DFT results

[DFT (PBE)] Hf9Mn4As (P63/mmc): unit-cell edge length a = 8.469 Å, length of lattice vector c = 8.356 Å
[DFT (PBE)] GeSi4C4Sn (P3m1), +0.8% biaxial strain in the (11-20) plane: unit-cell edge length a = 3.323 Å, length of lattice vector c = 14.30 Å, crystallographic density D_x = 4.297 g/cm³, avg. NN distance r_NN = 1.972 Å, d_min(Ge–first shell) = 2.317 Å, longest Ge–X distance (X = first-shell neighbor) = 2.442 Å
[DFT (PBE)] Ga2Al2N3As (No. 156), uniaxial [11-20] strain of -2%: unit-cell edge length a = 3.308 Å, length of lattice vector c = 11.48 Å, crystallographic density D_x = 4.789 g/cm³, avg. NN distance r_NN = 2.007 Å, d_min(Ga–first shell) = 1.994 Å, longest Ga–X distance (X = first-shell neighbor) = 2.015 Å
[DFT (PBEsol)] Ca2NCl (No. 166), uniaxial [0001] strain of -3%: unit-cell edge length a = 3.635 Å, length of lattice vector c = 18.99 Å, crystallographic density D_x = 2.970 g/cm³, avg. NN distance r_NN = 2.532 Å, d_min(Cl–first shell) = 2.878 Å, longest Cl–X distance (X = first-shell neighbor) = 2.878 Å; vs experiment: unstrained Ca2NCl (R-3m): a = 3.666, c = 19.711 Å
[DFT (PBEsol)] CrMnO4 (P21/m), +0.8% uniaxial strain along [001]: unit-cell edge length a = 4.593 Å, cell length b = 2.868 Å, length of lattice vector c = 9.190 Å, crystallographic density D_x = 4.691 g/cm³, avg. NN distance r_NN = 1.881 Å, d_min(O–first shell) = 1.873 Å
[DFT (PBEsol)] LaScS3 (No. 62), (010) biaxial strain, ε = -2.25%: unit-cell edge length a = 6.997 Å, cell length b = 9.695 Å, length of lattice vector c = 6.312 Å, crystallographic density D_x = 4.344 g/cm³, avg. NN distance r_NN = 2.568 Å, d_min(La–first shell) = 2.815 Å
[DFT (PBE)] Ti6GaPb (No. 187), pressurized to 8 GPa: unit-cell edge length a = 5.723 Å, length of lattice vector c = 4.649 Å, crystallographic density D_x = 7.104 g/cm³, avg. NN distance r_NN = 2.827 Å, d_min(Ga–first shell) = 2.842 Å, longest Ga–X distance (X = first-shell neighbor) = 2.862 Å
[DFT (r2SCAN)] In4Te5S (No. 8): unit-cell edge length a = 7.678 Å, cell length b = 13.04 Å, length of lattice vector c = 7.652 Å, crystallographic density D_x = 5.209 g/cm³, avg. NN distance r_NN = 2.679 Å, angle β between the conventional lattice vectors a and c = 110.0 degrees
[DFT (PBEsol)] SnSi4C5 (No. 156): unit-cell edge length a = 3.174 Å, length of lattice vector c = 13.06 Å, crystallographic density D_x = 4.241 g/cm³, avg. NN distance r_NN = 1.900 Å, d_min(Sn–first shell) = 2.053 Å, longest Sn–X distance (X = first-shell neighbor) = 2.190 Å
[DFT (PBEsol)] Cd4SSe3 (No. 8), uniaxial [010] strain of +2%: unit-cell edge length a = 15.60 Å, cell length b = 4.336 Å, length of lattice vector c = 7.287 Å, crystallographic density D_x = 5.472 g/cm³, avg. NN distance r_NN = 2.580 Å, d_min(Cd–first shell) = 2.536 Å
[DFT (PBEsol)] TiTaCo8Cu2 (No. 160), uniaxial [0001] strain of -2%: unit-cell edge length a = 4.627 Å, length of lattice vector c = 22.10 Å, crystallographic density D_x = 10.06 g/cm³, avg. NN distance r_NN = 2.399 Å, d_min(Cu–first shell) = 2.637 Å, longest Cu–X distance (X = first-shell neighbor) = 2.833 Å
[DFT (PBEsol)] SnGe3S4 (No. 6), uniaxial [100] strain of -0.5%: unit-cell edge length a = 3.883 Å, cell length b = 7.718 Å, length of lattice vector c = 5.509 Å, crystallographic density D_x = 4.676 g/cm³, avg. NN distance r_NN = 2.556 Å, d_min(Ge–first shell) = 2.498 Å
[DFT (PBEsol)] β-tin Si (No. 141), uniaxial [110] strain of +3%: unit-cell edge length a = 4.834 Å, length of lattice vector c = 2.604 Å, crystallographic density D_x = 3.068 g/cm³, avg. NN distance r_NN = 2.503 Å, d_min(Si–first shell) = 2.503 Å, longest Si–X distance (X = first-shell neighbor) = 2.604 Å; vs experiment: unstrained Si (cubic, Fd-3m): density = 2300 kg/m³
[PBE+U] harmunite (CaFe2O4): unit-cell edge length a = 9.303 Å, cell length b = 3.047 Å, length of lattice vector c = 10.81 Å; vs experiment: a = 9.23, b = 3.017, c = 10.689 Å (orthorhombic CaFe2O4 type, Pnma setting, diffraction, on the paper's own axes)
[DFT (PBE)] ScHf4N5 (No. 87): unit-cell edge length a = 7.164 Å, length of lattice vector c = 4.521 Å, crystallographic density D_x = 11.87 g/cm³, avg. NN distance r_NN = 2.258 Å, d_min(Hf–first shell) = 2.258 Å, longest Hf–X distance (X = first-shell neighbor) = 2.275 Å
[DFT (PBEsol)] Co5Ag2Cu (No. 156): unit-cell edge length a = 2.583 Å, length of lattice vector c = 16.89 Å, crystallographic density D_x = 9.766 g/cm³, avg. NN distance r_NN = 2.478 Å, d_min(Co–first shell) = 2.390 Å, longest Co–X distance (X = first-shell neighbor) = 2.743 Å
[DFT (PBE)] Cd3ZnS2Se2 (No. 6), uniaxial [010] strain of -1.5%: unit-cell edge length a = 6.927 Å, cell length b = 4.121 Å, length of lattice vector c = 7.328 Å, crystallographic density D_x = 4.960 g/cm³, avg. NN distance r_NN = 2.511 Å, d_min(Se–first shell) = 2.497 Å
[DFT (PBE)] W2TiRuO8 (No. 10): unit-cell edge length a = 4.828 Å, cell length b = 2.867 Å, length of lattice vector c = 9.635 Å, crystallographic density D_x = 8.029 g/cm³, avg. NN distance r_NN = 1.958 Å, angle β between the conventional lattice vectors a and c = 91.39 degrees
[DFT (PBEsol)] BePr3PSe4 (No. 215), pressurized to 2 GPa: unit-cell edge length a = 6.132 Å, crystallographic density D_x = 5.608 g/cm³, avg. NN distance r_NN = 2.488 Å, d_min(Be–first shell) = 2.145 Å, longest Be–X distance (X = first-shell neighbor) = 2.145 Å, relative volume variation = -3.087 %
[rev-vdW-DF2] GeBiSb3Te7 (No. 156), (0001) biaxial strain, ε = +1%: unit-cell edge length a = 4.368 Å, length of lattice vector c = 23.48 Å, crystallographic density D_x = 6.590 g/cm³, avg. NN distance r_NN = 3.055 Å, d_min(Te–first shell) = 3.017 Å, longest Te–X distance (X = first-shell neighbor) = 3.272 Å
[DFT (PBEsol)] W2MoSi6 (C222), at 10 GPa: unit-cell edge length a = 4.512 Å, cell length b = 7.824 Å, length of lattice vector c = 6.514 Å, crystallographic density D_x = 9.128 g/cm³, avg. NN distance r_NN = 2.524 Å, d_min(W–first shell) = 2.540 Å
[DFT (LDA)] LiFeI4, sheet: unit-cell edge length a = 3.956 Å, cell length b = 6.732 Å, avg. NN distance r_NN = 2.680 Å, z_max − z_min of the atomic positions = 3.134 Å
[DFT (PBEsol)] La2AlNiO6 (No. 123): unit-cell edge length a = 3.796 Å, length of lattice vector c = 7.517 Å, crystallographic density D_x = 7.043 g/cm³, avg. NN distance r_NN = 2.038 Å, d_min(O–first shell) = 1.869 Å, longest O–X distance (X = first-shell neighbor) = 1.898 Å
[DFT (r2SCAN)] Zr2InC MAX phase (P63/mmc), -1% uniaxial strain along [0001]: unit-cell edge length a = 3.369 Å, length of lattice vector c = 14.90 Å, crystallographic density D_x = 7.012 g/cm³, avg. NN distance r_NN = 2.518 Å, d_min(In–first shell) = 3.162 Å, longest In–X distance (X = first-shell neighbor) = 3.369 Å; vs experiment: unstrained Zr2InC (MAX phase, P63/mmc): a = 3.34, c = 14.91 Å; unstrained Zr2InC (P63/mmc): density = 7.1 g/cm³
[DFT (PBEsol)] YInN2 (No. 12): unit-cell edge length a = 17.45 Å, cell length b = 3.378 Å, length of lattice vector c = 5.800 Å, crystallographic density D_x = 7.127 g/cm³, avg. NN distance r_NN = 2.346 Å, angle β between the conventional lattice vectors a and c = 108.6 degrees
[DFT (PBEsol)] Ga5AlN5P (No. 156): unit-cell edge length a = 3.260 Å, length of lattice vector c = 16.22 Å, crystallographic density D_x = 5.304 g/cm³, avg. NN distance r_NN = 1.970 Å
[PBE+D3(BJ)] BiSb3Se3Te3 (No. 160), uniaxial [100] strain of -1.6%: unit-cell edge length a = 4.132 Å, length of lattice vector c = 58.47 Å, crystallographic density D_x = 6.807 g/cm³, avg. NN distance r_NN = 2.934 Å, d_min(Se–first shell) = 2.800 Å, longest Se–X distance (X = first-shell neighbor) = 3.071 Å
[DFT (PBEsol)] HfTiSi4 (Amm2), +0.75% uniaxial strain along [100]: unit-cell edge length a = 3.630 Å, cell length b = 3.581 Å, length of lattice vector c = 13.89 Å, crystallographic density D_x = 6.230 g/cm³, avg. NN distance r_NN = 2.531 Å, d_min(Si–first shell) = 2.412 Å
[DFT (r2SCAN)] HgZnTe2 (R3m): unit-cell edge length a = 4.479 Å, length of lattice vector c = 22.04 Å, crystallographic density D_x = 6.780 g/cm³, avg. NN distance r_NN = 2.700 Å
[DFT (PBE)] WVO4 (No. 65): unit-cell edge length a = 6.644 Å, cell length b = 6.853 Å, length of lattice vector c = 2.862 Å, crystallographic density D_x = 7.614 g/cm³, avg. NN distance r_NN = 1.966 Å
[DFT (PBE)] BaLa3As3S (No. 187): unit-cell edge length a = 5.221 Å, length of lattice vector c = 11.96 Å, crystallographic density D_x = 4.769 g/cm³, avg. NN distance r_NN = 2.984 Å
[rVV10] GeSb2S4 (R3m), at 1.5 GPa: unit-cell edge length a = 3.899 Å, length of lattice vector c = 37.33 Å, crystallographic density D_x = 4.505 g/cm³, avg. NN distance r_NN = 2.677 Å, d_min(Ge–first shell) = 2.545 Å, longest Ge–X distance (X = first-shell neighbor) = 2.545 Å